Computed values

With DFT-HSE06, we obtain for a neutral O self-interstitial (O_i) in barium indium oxide BaIn2O4 in Fd-3m, #227 (28-site supercell) a calculated largest energy gap near the Fermi level of 3.068 eV and a calculated ε(lowest unoccupied) − ε(highest occupied) of 3.068 eV. In experiments on undoped BaIn2O4 (monoclinic, P21/c), the band gap is 2.8 eV (powder, diffuse reflectance).
Calculations on Sn incorporated on the In sublattice (Sn_In) (site 4 of 4) in ordered In0.8Al0.2As0.2Sb0.8 in P1, #1 (substituted fraction x = 1/12) with DFT-HSE06 yield a calculated largest energy gap near the Fermi level of 0.237 eV and a calculated ε(lowest unoccupied) − ε(highest occupied) of 0.000 eV.
With CAM-B3LYP, we obtain for Se incorporated on the Br sublattice (Se_Br) (site 1 of 3) in potassium copper bromide K2CuBr3 in Pnma, #62 (substituted fraction x = 1/24) (remark: doubtful) a calculated largest energy gap near the Fermi level of 4.510 eV and a calculated ε(lowest unoccupied) − ε(highest occupied) of 4.510 eV.
With DFT-PBEsol, we obtain for the strontium gallium oxide SrGa4O7 in C2/c, #15 a calculated largest energy gap near the Fermi level of 2.564 eV and a calculated ε(lowest unoccupied) − ε(highest occupied) of 2.564 eV.
Calculations on In incorporated on the Zn sublattice (In_Zn) in ordered Cd0.5Zn0.5Se0.5Te0.5 in Cc, #9 (substituted fraction x = 1/8) with DFT-PBEsol yield a calculated largest energy gap near the Fermi level of 0.556 eV and a calculated ε(lowest unoccupied) − ε(highest occupied) of 0.000 eV.
With DD-r2SCANH, we obtain for Sn incorporated on the Pb sublattice (Sn_Pb) in magnesium lead bromide MgPbBr4 in P2/m, #10 (substituted fraction x = 1/4) a calculated largest energy gap near the Fermi level of 4.350 eV and a calculated ε(lowest unoccupied) − ε(highest occupied) of 4.350 eV.
Calculations on neutral Al on the Ga site (Al_Ga) (site 1 of 3) in Ga3Al2N4P in Cm, #8 (30-site supercell) with HSEsol yield a calculated largest energy gap near the Fermi level of 1.237 eV and a calculated ε(lowest unoccupied) − ε(highest occupied) of 1.237 eV.
With HISS, we obtain for Lu incorporated on the Mo sublattice (Lu_Mo) in scheelite-type BaMoO4 (substituted fraction x = 1/4) a calculated largest energy gap near the Fermi level of 1.954 eV, a calculated ε(lowest unoccupied) − ε(highest occupied) of 1.392 eV, a net spin magnetisation per cell of 3 μ_B and a largest on-site spin moment of 0.861 μ_B. Measurements on undoped BaMoO4 (scheelite, I41/a) find an optical gap of 4.5 eV (powder, ball-milled 5 h at 500 rpm, crystallite size 24 nm, UV-Vis absorption).